DFT results

AlGaLa$_{2}$Ni$_{2}$ (No. 6) / r2SCAN / plasma frequency ω$_{p}$: 2.77 eV / root-mean-square Fermi velocity: 2.71 ×10⁵ m/s / ρ·λ: 19.6 ×10⁻¹⁶ Ω m² / lowest plasma frequency ω$_{p}$: 2.32 eV / largest principal plasma frequency: 3.43 eV / resistivity scaling figure of merit ρλ for the best axis: 12.7 ×10⁻¹⁶ Ω m²
BiGaMg$_{2}$ (No. 123) / r2SCAN / plasma frequency ω$_{p}$: 7.53 eV / root-mean-square Fermi velocity: 12.9 ×10⁵ m/s / ρ·λ: 11.5 ×10⁻¹⁶ Ω m² / lowest plasma frequency ω$_{p}$: 7.47 eV / largest principal plasma frequency: 7.56 eV / resistivity scaling figure of merit ρλ for the best axis: 11.4 ×10⁻¹⁶ Ω m²
CoS$_{6}$Zr$_{3}$ (No. 148) / r2SCAN / plasma frequency ω$_{p}$: 2.29 eV / root-mean-square Fermi velocity: 3.35 ×10⁵ m/s / ρ·λ: 33.9 ×10⁻¹⁶ Ω m² / lowest plasma frequency ω$_{p}$: 1.18 eV / largest principal plasma frequency: 2.68 eV / resistivity scaling figure of merit ρλ for the best axis: 25.3 ×10⁻¹⁶ Ω m²
CuScZnZr (No. 216) / r2SCAN / plasma frequency ω$_{p}$: 4.20 eV / root-mean-square Fermi velocity: 4.17 ×10⁵ m/s / ρ·λ: 12.4 ×10⁻¹⁶ Ω m² / spin polarization of the current: -30 %
Ir$_{7}$Sc (No. 225) / r2SCAN / plasma frequency ω$_{p}$: 7.37 eV / root-mean-square Fermi velocity: 6.62 ×10⁵ m/s / ρ·λ: 6.81 ×10⁻¹⁶ Ω m²
NbCoAl (P-62m) / r2SCAN / plasma frequency ω$_{p}$: 1.21 eV / root-mean-square Fermi velocity: 2.52 ×10⁵ m/s / ρ·λ: 91.6 ×10⁻¹⁶ Ω m² / lowest plasma frequency ω$_{p}$: 1.08 eV / largest principal plasma frequency: 1.27 eV / resistivity scaling figure of merit ρλ for the best axis: 85.8 ×10⁻¹⁶ Ω m²
CuRb$_{2}$Te$_{2}$ (No. 12) / r²SCAN+rVV10 / plasma frequency ω$_{p}$: 2.09 eV / root-mean-square Fermi velocity: 4.54 ×10⁵ m/s / ρ·λ: 53.1 ×10⁻¹⁶ Ω m² / lowest plasma frequency ω$_{p}$: 0.20 eV / largest principal plasma frequency: 3.55 eV / resistivity scaling figure of merit ρλ for the best axis: 18.3 ×10⁻¹⁶ Ω m²
RbAu3Ga2 (Pnma) / r2SCAN / plasma frequency ω$_{p}$: 2.94 eV / root-mean-square Fermi velocity: 5.18 ×10⁵ m/s / ρ·λ: 31.6 ×10⁻¹⁶ Ω m² / lowest plasma frequency ω$_{p}$: 2.00 eV / largest principal plasma frequency: 3.78 eV / resistivity scaling figure of merit ρλ for the best axis: 20.1 ×10⁻¹⁶ Ω m²
BPd$_{6}$SiSr$_{2}$ (No. 166) / r2SCAN / plasma frequency ω$_{p}$: 3.33 eV / root-mean-square Fermi velocity: 4.54 ×10⁵ m/s / ρ·λ: 22.4 ×10⁻¹⁶ Ω m² / lowest plasma frequency ω$_{p}$: 3.16 eV / largest principal plasma frequency: 3.65 eV / resistivity scaling figure of merit ρλ for the best axis: 19.8 ×10⁻¹⁶ Ω m²
BaNi3Au2 (P6/mmm) / r2SCAN / plasma frequency ω$_{p}$: 3.85 eV / root-mean-square Fermi velocity: 3.80 ×10⁵ m/s / ρ·λ: 16.5 ×10⁻¹⁶ Ω m² / lowest plasma frequency ω$_{p}$: 3.18 eV / largest principal plasma frequency: 4.93 eV / resistivity scaling figure of merit ρλ for the best axis: 11.1 ×10⁻¹⁶ Ω m²
CeCr2Al20 (Fd-3m) / r2SCAN / plasma frequency ω$_{p}$: 2.70 eV / root-mean-square Fermi velocity: 3.11 ×10⁵ m/s / ρ·λ: 23.4 ×10⁻¹⁶ Ω m² / spin polarization of the current: -12 %
AsCMn$_{3}$ (No. 63) / r2SCAN / plasma frequency ω$_{p}$: 2.48 eV / root-mean-square Fermi velocity: 2.85 ×10⁵ m/s / ρ·λ: 24.3 ×10⁻¹⁶ Ω m² / lowest plasma frequency ω$_{p}$: 1.88 eV / largest principal plasma frequency: 2.96 eV / resistivity scaling figure of merit ρλ for the best axis: 18.1 ×10⁻¹⁶ Ω m²
La2Ni3Sb4 (P-4m2) / r2SCAN / plasma frequency ω$_{p}$: 3.47 eV / root-mean-square Fermi velocity: 4.94 ×10⁵ m/s / ρ·λ: 21.5 ×10⁻¹⁶ Ω m² / lowest plasma frequency ω$_{p}$: 3.04 eV / largest principal plasma frequency: 3.66 eV / resistivity scaling figure of merit ρλ for the best axis: 19.3 ×10⁻¹⁶ Ω m²
CuGeMnS$_{4}$ (No. 74) / r2SCAN / plasma frequency ω$_{p}$: 2.48 eV / root-mean-square Fermi velocity: 3.57 ×10⁵ m/s / ρ·λ: 30.2 ×10⁻¹⁶ Ω m² / lowest plasma frequency ω$_{p}$: 2.31 eV / largest principal plasma frequency: 2.58 eV / resistivity scaling figure of merit ρλ for the best axis: 27.2 ×10⁻¹⁶ Ω m²
Y (R-3m) / r2SCAN / plasma frequency ω$_{p}$: 2.55 eV / root-mean-square Fermi velocity: 2.59 ×10⁵ m/s / ρ·λ: 22.2 ×10⁻¹⁶ Ω m² / lowest plasma frequency ω$_{p}$: 1.84 eV / largest principal plasma frequency: 2.84 eV / resistivity scaling figure of merit ρλ for the best axis: 19.0 ×10⁻¹⁶ Ω m²
CaRh2In3 (Cmcm) / r2SCAN / plasma frequency ω$_{p}$: 3.71 eV / root-mean-square Fermi velocity: 4.75 ×10⁵ m/s / ρ·λ: 19.1 ×10⁻¹⁶ Ω m² / lowest plasma frequency ω$_{p}$: 2.87 eV / largest principal plasma frequency: 4.26 eV / resistivity scaling figure of merit ρλ for the best axis: 14.6 ×10⁻¹⁶ Ω m²
OsV$_{7}$ (No. 139) / r2SCAN / plasma frequency ω$_{p}$: 5.05 eV / root-mean-square Fermi velocity: 3.54 ×10⁵ m/s / ρ·λ: 7.18 ×10⁻¹⁶ Ω m² / lowest plasma frequency ω$_{p}$: 3.74 eV / largest principal plasma frequency: 5.59 eV / resistivity scaling figure of merit ρλ for the best axis: 5.85 ×10⁻¹⁶ Ω m²
Ga$_{3}$Pd$_{2}$Rh (No. 123) / r2SCAN / plasma frequency ω$_{p}$: 5.82 eV / root-mean-square Fermi velocity: 7.41 ×10⁵ m/s / ρ·λ: 11.3 ×10⁻¹⁶ Ω m² / lowest plasma frequency ω$_{p}$: 5.75 eV / largest principal plasma frequency: 5.96 eV / resistivity scaling figure of merit ρλ for the best axis: 11.0 ×10⁻¹⁶ Ω m²
Co$_{2}$RhZr$_{8}$ (No. 12) / r2SCAN / plasma frequency ω$_{p}$: 2.26 eV / root-mean-square Fermi velocity: 2.46 ×10⁵ m/s / ρ·λ: 25.7 ×10⁻¹⁶ Ω m² / lowest plasma frequency ω$_{p}$: 2.02 eV / largest principal plasma frequency: 2.45 eV / resistivity scaling figure of merit ρλ for the best axis: 23.3 ×10⁻¹⁶ Ω m²
K5V3Cl12 (P-62m) / r²SCAN+U+rVV10 / plasma frequency ω$_{p}$: 0.46 eV / root-mean-square Fermi velocity: 0.74 ×10⁵ m/s / ρ·λ: 178 ×10⁻¹⁶ Ω m² / lowest plasma frequency ω$_{p}$: 0.09 eV / largest principal plasma frequency: 0.79 eV / resistivity scaling figure of merit ρλ for the best axis: 61.4 ×10⁻¹⁶ Ω m²
palladium ditelluride (No. 58) / r²SCAN+rVV10 / plasma frequency ω$_{p}$: 4.16 eV / root-mean-square Fermi velocity: 5.90 ×10⁵ m/s / ρ·λ: 17.8 ×10⁻¹⁶ Ω m² / lowest plasma frequency ω$_{p}$: 3.60 eV / largest principal plasma frequency: 4.55 eV / resistivity scaling figure of merit ρλ for the best axis: 14.4 ×10⁻¹⁶ Ω m²; vs experiment: PdTe2 (P-3m1): plasma energy 4.5 eV (in the basal plane, 10 K, infrared reflectivity)
YAgCuTe3 (P2_1/m) / r²SCAN+rVV10 / plasma frequency ω$_{p}$: 2.22 eV / root-mean-square Fermi velocity: 3.18 ×10⁵ m/s / ρ·λ: 35.5 ×10⁻¹⁶ Ω m² / lowest plasma frequency ω$_{p}$: 1.33 eV / largest principal plasma frequency: 2.59 eV / resistivity scaling figure of merit ρλ for the best axis: 26.9 ×10⁻¹⁶ Ω m²
Co2SeS3 (P-3m1) / r²SCAN+rVV10 / plasma frequency ω$_{p}$: 3.70 eV / root-mean-square Fermi velocity: 3.31 ×10⁵ m/s / ρ·λ: 13.4 ×10⁻¹⁶ Ω m² / lowest plasma frequency ω$_{p}$: 2.90 eV / largest principal plasma frequency: 4.03 eV / resistivity scaling figure of merit ρλ for the best axis: 11.3 ×10⁻¹⁶ Ω m²
BaCr3(BO3)4 (R32) / r²SCAN+U / plasma frequency ω$_{p}$: 0.64 eV / root-mean-square Fermi velocity: 0.63 ×10⁵ m/s / ρ·λ: 84.2 ×10⁻¹⁶ Ω m² / lowest plasma frequency ω$_{p}$: 0.57 eV / largest principal plasma frequency: 0.75 eV / resistivity scaling figure of merit ρλ for the best axis: 63.0 ×10⁻¹⁶ Ω m²